DFT results

In2Ga3PAs4 [R3m] by SG4 (remark: without LO-TO splitting) -> highest optical phonon frequency at Γ 353 cm-1
tetragonal ordered Mg0.8Zn0.2O [I4/mmm], at 3 GPa by GGA-PBEsol (remark: without LO-TO splitting) -> highest optical phonon frequency at Γ 641 cm-1
cubic ScNi5 [F-43m], biaxial ε_∥ = +1.6%, (111) plane by PET-OMAD-S (machine-learned potential) (remark: without LO-TO splitting) -> highest optical phonon frequency at Γ 399 cm-1
HfFeCoGa [F-43m] by PET-OMat-S (machine-learned potential) (remark: without LO-TO splitting) -> highest optical phonon frequency at Γ 237 cm-1
tetragonal HfTa2Mo3C6 [P4/mmm] by PET-MAD-S 1.6 (machine-learned potential) (remark: without LO-TO splitting) -> highest optical phonon frequency at Γ 658 cm-1
monoclinic LiTl4Br3I2 [C2/m] by r²SCAN (remark: without LO-TO splitting) -> highest optical phonon frequency at Γ 371 cm-1
Sc4O2SbTe [P-6m2] by GGA-PBEsol (remark: without LO-TO splitting) -> highest optical phonon frequency at Γ 377 cm-1
tetragonal LaGe2 (lanthanum digermanide) [I41/amd], with the lattice vectors of LaSi2 by GGA-PBEsol (remark: without LO-TO splitting) -> highest optical phonon frequency at Γ 291 cm-1
orthorhombic GaAlNSb [Pmn21] by GGA-PBEsol (remark: without LO-TO splitting) -> highest optical phonon frequency at Γ 643 cm-1
cubic ScAgCuIn [F-43m], biaxial ε_∥ = -2%, (001) plane by r²SCAN (remark: without LO-TO splitting) -> highest optical phonon frequency at Γ 220 cm-1
L12 Pt3Sn, biaxial ε_∥ = +1%, (001) plane by HSE (remark: without LO-TO splitting) -> highest optical phonon frequency at Γ 175 cm-1
monoclinic Mg3Zn3S2Se4 [Cm], +2% strain along the [010] axis, no transverse cell relaxation by MACE-MPA-0 (machine-learned potential) (remark: without LO-TO splitting) -> highest optical phonon frequency at Γ 314 cm-1
BaYSb [P4/nmm] by PET-OMat-S (machine-learned potential) (remark: without LO-TO splitting) -> highest optical phonon frequency at Γ 164 cm-1
cubic SrTl [Pm-3m] by SCAN (remark: without LO-TO splitting) -> highest optical phonon frequency at Γ 83 cm-1
triclinic CaZrPbO5 [P-1] by r²SCAN (remark: without LO-TO splitting) -> highest optical phonon frequency at Γ 704 cm-1
orthorhombic LuAuOSe [Cmme] by MACE-MPA-0 (machine-learned potential) (remark: without LO-TO splitting) -> highest optical phonon frequency at Γ 453 cm-1
brookite titanium(IV) oxide [Pbca], [001] axis strained uniaxially by -1.6% by GGA-PBEsol (remark: without LO-TO splitting) -> highest optical phonon frequency at Γ 855 cm-1 [measured: unstrained TiO2 (rutile, P42/mnm): highest zone-centre phonon 826 cm⁻¹ (single crystal, B2g mode)]
orthorhombic NbPd2 [Immm], at 2 GPa by PET-OMat-S (machine-learned potential) (remark: without LO-TO splitting) -> highest optical phonon frequency at Γ 190 cm-1
t-elemental selenium, +1.5% strain along the [1-100] axis, no transverse cell relaxation by HSE06+D3 (remark: without LO-TO splitting) -> highest optical phonon frequency at Γ 266 cm-1 [measured: unstrained Se (trigonal, P3121): highest zone-centre phonon 233 cm⁻¹ (vibrational spectroscopy)]
cubic Y3GaO [Pm-3m] by HISS (remark: without LO-TO splitting) -> highest optical phonon frequency at Γ 437 cm-1
tetragonal YV2Sn2 [I4/mmm] by r²SCAN (remark: without LO-TO splitting) -> highest optical phonon frequency at Γ 263 cm-1
orthorhombic WMoIrPt [Pmmm] by r²SCAN (remark: without LO-TO splitting) -> highest optical phonon frequency at Γ 189 cm-1
Cd4S2SeTe [Cm] by MACE-MPA-0 (machine-learned potential) (remark: without LO-TO splitting) -> highest optical phonon frequency at Γ 246 cm-1
monoclinic ordered Hf0.75Zr0.25O2 [C2/m] by HSE (remark: without LO-TO splitting) -> highest optical phonon frequency at Γ 799 cm-1
orthorhombic BaInAl2Ge [Imm2] by GGA-PBEsol (remark: without LO-TO splitting) -> highest optical phonon frequency at Γ 302 cm-1
tetragonal In5NSb4 [I-4] by r²SCAN (remark: without LO-TO splitting) -> highest optical phonon frequency at Γ 458 cm-1
tetragonal Ga2Se2Te [I41md], biaxial ε_∥ = -4.5%, (110) plane by PBEsol+SOC (remark: without LO-TO splitting) -> highest optical phonon frequency at Γ 288 cm-1
orthorhombic In4AlP4As [Imm2], biaxial ε_∥ = +1.5%, (010) plane by r²SCAN (remark: without LO-TO splitting) -> highest optical phonon frequency at Γ 387 cm-1
tetragonal Pd5Sn7 [I4mm], [100] axis strained uniaxially by -3% by PET-OMat-S (machine-learned potential) (remark: without LO-TO splitting) -> highest optical phonon frequency at Γ 192 cm-1
trigonal CsLiGeF6 [P312], biaxial ε_∥ = +1.5%, (0001) plane by HSE (remark: without LO-TO splitting) -> highest optical phonon frequency at Γ 611 cm-1
triclinic MgHgSn2As3P [P1], biaxial ε_∥ = +0.75%, (001) plane by PET-OMat-S (machine-learned potential) (remark: without LO-TO splitting) -> highest optical phonon frequency at Γ 321 cm-1
monoclinic AgCuGa2Te3S [Cm] by r²SCAN (remark: without LO-TO splitting) -> highest optical phonon frequency at Γ 301 cm-1